Calculated properties

crystal, symmetry, system, method, remark, conduction band minimum below the vacuum level [eV], measured
PbSnS₂, -, atomically thin sheet, PBEsol, doubtful, 2.63, -
orthorhombic tin monoxide (SnO), Pmn2₁, "atomically thin sheet, number of layers: 1", r2SCAN+rVV10, -, 2.80, "SnO (P4/nmm): electron affinity = 3.8 eV (printed film about 4 nm thick, UPS)"
2H-MoTe2, P63/mmc, "sheet, 4 layers", HSE06, -, 3.86, "MoTe2 (P63/mmc): electron affinity = 4.14 eV (film, 5.6 nm, UPS valence edge combined with the Tauc gap)"
mercury telluride (HgTe), -, "thin film exposing the (110) face, slab thickness of about 12 Å", SCAN, -, 4.52, -
rock-salt ZnO, Fm-3m, "(001) surface, 10.7 Å film", PBEsol, -, 4.42, "ZnO (wurtzite, P63mc): electron affinity = 4.35 eV"
α-cristobalite silica(001) surface, P4₁2₁2, slab thickness = 8.5 Å, LDA, -, 4.47, SiO2 (amorphous): electron affinity = 0.9 eV (298 K)
rhombohedral In₂SeS, R3m, "atomically thin sheet, number of layers: 1", LDA, doubtful, 4.70, -
monoclinic zinc metastannate (ZnSnO₃), C2/m, "(001) face, slab thickness = 7.6 Å", WC, -, 5.91, -
rhombohedral InGa₄Sb₅(11-20) surface, R3m, slab thickness = 4.4 Å, PBE, -, 3.84, -
orthorhombic GeSiO₄(110) surface, C222₁, slab thickness = 15.2 Å, HSE06@PBE, -, 3.84, -
Bi₆Te₆SeS₂, -, atomically thin sheet, PBE, -, 4.55, -
hexagonal RbSrCO₃F(11-20) surface, P-6m2, slab thickness = 13.2 Å, r2SCAN, -, 1.26, -
SrFe2As2, I4/mmm, "(101) surface, 3.8 Å film", LDA, -, 4.50, -
InGaAlN3, P21, "(001) surface, 14.7 Å film", r2SCAN, -, 4.30, -
monoclinic zirconia(010) surface, P2₁/c, slab thickness = 7.9 Å, LDA, -, 1.88, ZrO2 (phase not stated): electron affinity = 2.5 eV
trigonal HfSSe, P3m1, "atomically thin sheet, 2-layer", PBE, -, 5.03, -
monoclinic SnGeO₄(010) surface, P2₁/c, slab thickness = 4.9 Å, PBEsol, -, 6.25, -
rhombohedral MgZnO₂(11-20) surface, R3m, slab thickness = 6.5 Å, PBE, -, 3.49, -
rhombohedral InGa₂Al₂As₅(11-20) surface, R3m, slab thickness = 6.1 Å, PBEsol, -, 4.91, -
orthorhombic strontium fluoride(010) surface, -, slab thickness = 5.7 Å, LDA, -, 1.63, -
scandium nitride (ScN), -, "thin film exposing the (001) face, approx. thickness 11 Å, Al instead of the outermost Sc", PBEsol, -, 5.18, -
Al₂SeS, -, atomically thin sheet, revPBE+D3(BJ), doubtful, 3.92, -
tetragonal rutile tin dioxide(100) surface, -, slab thickness = 11.9 Å, PW91, -, 6.60, SnO2 (P42/mnm): electron affinity = 4.8 eV
trigonal Hg₂SSe(11-20) surface, P3m1, slab thickness = 4.3 Å, PBE, -, 3.98, -
hexagonal tungsten disulfide (WS₂), P6₃/mmc, "atomically thin sheet, number of layers: 1", RPBE, -, 3.51, "WS2 (R3m): electron affinity = 3.62 eV (film, 1 layer, inverse photoemission with UPS)"
CuPt-ordered Ga2AsSb, R3m, "(11-20) surface, 4.2 Å film", PBEsol, -, 3.84, -
Ge2SSe, P21/m, "sheet, 2 layers", LDA, -, 3.81, -
γ-TaNO(001) surface, -, slab thickness = 12.8 Å, PBE, -, 4.27, -
Na3LiS4, P-6m2, "(11-20) surface, 8.6 Å film", PBEsol, -, 2.89, -
PtZnO2, P4/nmm, "sheet, 3 layers", LDA, -, 5.34, -
magnesium telluride (MgTe), -, "thin film exposing the (110) face, approx. thickness 12 Å, Se instead of the outermost Te", r2SCAN, -, 3.60, -
α-germanium selenide, Pnma, "atomically thin sheet, 4-layer", r2SCAN, -, 3.68, GeSe (Pnma): electron affinity = 4.27 eV (ionisation energy less the band gap)